{"compound": "D022 vanadium trialuminide", "expt.": "formation enthalpy -111 kJ/mol (at 298 K, by calorimetry)", "method": "r2SCAN-L", "enthalpy of formation [eV atom⁻¹]": -0.33}
{"compound": "alpha-titanium sesquioxide", "expt.": "formation enthalpy -1570 kJ/mol, or -3.25 eV/atom (298 K)", "method": "GGA-PBE", "enthalpy of formation [eV atom⁻¹]": -2.88}
{"compound": "rock-salt lithium bromide", "expt.": "formation enthalpy -83.9 kcal/mol (NaCl type, 298 K)", "method": "revPBE+D3", "enthalpy of formation [eV atom⁻¹]": -1.64}
{"compound": "B2 HfCo", "space_group": "Pm-3m", "expt.": "formation enthalpy -85.6 kJ/mol (298 K, direct synthesis calorimetry)", "method": "r2SCAN+D3", "enthalpy of formation [eV atom⁻¹]": -0.42}